Computed values

Within r2SCAN, from the optical spectrum, BaGa4 (I4/mmm, tetragonal) is found to have a conduction-electron plasma energy of 4.80 eV.
Within HSE06, In2SSe3Zn (Amm2, orthorhombic) is found to have a calculated E_gap of 1.63 eV.
HoTl2In4 (Cmmm) was studied in r²SCAN, where its mean atomic volume equals 26.5 Å³/atom.
Br6Cs2MgSn (Fm-3m, cubic) was studied in r²SCAN, where its magnetic moment equals 0.00 Bohr magnetons per atom.
Within r2SCAN+rVV10, pašavaite (Pb2Pd3Te2) is found to have an E_form of -0.40 eV/atom.
Br6In2Zr (R-3, rhombohedral) was studied in r2SCAN+rVV10, where its magnetic moment equals 0.00 Bohr magnetons per atom.
As11P3Sr3 (P2_1, monoclinic) was studied in r2SCAN+rVV10, where its E_form equals -0.50 eV/atom.
ThAuSi (P-6m2) was studied in PBEsol, where its lowest principal resistivity ρ_min at 300 K (phonon scattering only) equals 78.22 uOhm cm, its electrical resistivity anisotropy ratio (max/min) equals 1.28, its electron-phonon resistivity at 77 K in the Ziman approximation equals 19.39 uOhm cm, its phonon-limited (1/ρ)(dρ/dT) at T = 300 K equals 0.35 % per K, its electron mean free time in the Drude model at 300 K equals 4.2 fs and its unscreened plasma energy ħω_p calculated with the PBEsol functional equals 3.56 eV.
Li6O6Te (R-3, rhombohedral) was studied in r2SCAN+rVV10, where its mean atomic volume equals 9.4 Å³/atom. Experiment gives Li6O6Te (R-3) a volume of 9.70 Å³/atom (diffraction).
Within a calculation of effective masses (r2SCAN on HSE06's structure, without spin-orbit coupling), CsGeF3 (R3m) is found to have an avg. mh* of 1.23 m_0, an electron density-of-states effective mass of 1.40 m_0, a lightest principal electron mass of 0.87 m_0, an electron effective mass in the heaviest direction of 0.89 m_0, a splitting between the lowest and next conduction bands at the conduction band minimum of 0.00 eV and a density of states effective mass of holes mdh of 1.19 m_0.
Li6Mg3N4 (P3m1, trigonal) was studied in r²SCAN, where its E_form equals -0.65 eV/atom.
CaCd2P2 (P-3m1, trigonal) (temperature: 300) was studied in Boltzmann equation in r2SCAN, where its average lattice thermal conductivity at 300 K (r2SCAN) equals 3.5 W m-1 K-1, its minimum principal component of κph(300 K) from the BTE at the r²SCAN level equals 2.91 W m-1 K-1, its ratio of κL in the most conductive direction to that in the least conductive at 300 K (Boltzmann transport, r²SCAN) equals 1.30, its r2SCAN Boltzmann-equation mean phonon linewidth relative to frequency at 300 K equals 2.4 % and its off-diagonal share of the lattice thermal conductivity at 300 K from r2SCAN Boltzmann transport equals 2 %.
Within HSE06, Al3As2Li5Si2 (I-4m2, tetragonal) is found to have a magnetic moment of 0.00 Bohr magnetons per atom.
GeLiRhSc (F-43m, cubic) was studied in isotropic Eliashberg theory in PBEsol, where its superconducting critical temperature Tc from the isotropic Eliashberg equations equals 1.7 K.
Within r2SCAN, of the electrons alone, at long wavelengths, NaS2Sb (R-3m, rhombohedral) is found to have an index of refraction of 2.955 and a birefringence of 0.958.
H3I4KSr3 (Pmm2, orthorhombic) was studied in r2SCAN+rVV10, where its mean atomic volume equals 28.8 Å³/atom.
Within G₀W₀@r2SCAN (with r2SCAN's spin-orbit coupling added), GeLi2S4Sn (Cm, monoclinic) is found to have a calculated G0W0+SOC direct band gap of 3.13 eV and a calculated difference between the direct and fundamental band gaps (G0W0+SOC) of 0.08 eV.
Al2O6Sr3 (I4/mmm, tetragonal) was studied in r²SCAN, where its calculated Kane energy at the minimum direct band gap equals 0.00 eV.
BCl4Na (I-4, tetragonal) was studied in r²SCAN, where its E_form equals -1.42 eV/atom.
Ca5P8 (P-1, triclinic) was studied in r2SCAN+rVV10, where its E_form equals -1.07 eV/atom.
Within r2SCAN+rVV10, AgCs2F6Rh (Fm-3m, cubic) is found to have an E_form of -2.32 eV/atom.
Within r²SCAN, F2Na2O5Ta2 (P2_1, monoclinic) is found to have a magnetic moment of 0.00 Bohr magnetons per atom.
Sr4Ni4Ge (P3m1) was studied in r²SCAN (remark: the magnetic order is undecided), where its largest atom-resolved magnetic moment equals 0.42 μB, its magnetization equals 0.03 T, its magnitude of the spin polarization at the Fermi level equals 31 % and its energy of the lowest non-ferromagnetic order relative to the ferromagnetic state equals 0.1 meV per magnetic atom.
BaGa2Se4 (I422, tetragonal) was studied in HSE06, where its calculated minimum direct band gap equals 3.11 eV.
Within r²SCAN, GaNSc3 (Pm-3m, cubic) is found to have a mean atomic volume of 16.7 Å³/atom.
Os2TiAl (Fm-3m) was studied in r²SCAN, where its r2SCAN (∂p/∂T)_V at 300 K equals 4.68 MPa/K and its magnitude of the average linear thermal expansion coefficient at 300 K (r2SCAN) equals 6.1 ppm/K.
Within r²SCAN, MgNa2Sn5 (I-42d, tetragonal) is found to have a magnetic moment of 0.00 Bohr magnetons per atom.
I5KSn2 (I4/mcm, tetragonal) was studied in r2SCAN+rVV10, where its theoretical density equals 5.02 g/cc, its E_compound − E_competing phases equals 4 meV atom⁻¹ and its E_coh equals 2.70 eV/atom.
BeCl3K (R3m, rhombohedral) was studied in HSE06, where its calculated E_gap equals 6.23 eV.
BaCd2P2 (P-3m1, trigonal) was studied in r²SCAN, where its electron density-of-states effective mass equals 0.37 m_0, its lightest principal electron mass equals 0.13 m_0, its electron effective mass in the heaviest direction equals 3.97 m_0, its splitting between the lowest and next conduction bands at the conduction band minimum equals 1.08 eV, its density of states effective mass of holes mdh equals 0.84 m_0 and its smallest principal effective mass of holes equals 0.36 m_0.
Within r²SCAN, cubic AlF6K2Li is found to have a total (electronic + ionic) dielectric constant of 6.9.
Within r²SCAN, AsBr3Cd3 (Pm, monoclinic) is found to have an ε_elec from r2SCAN of 5.02.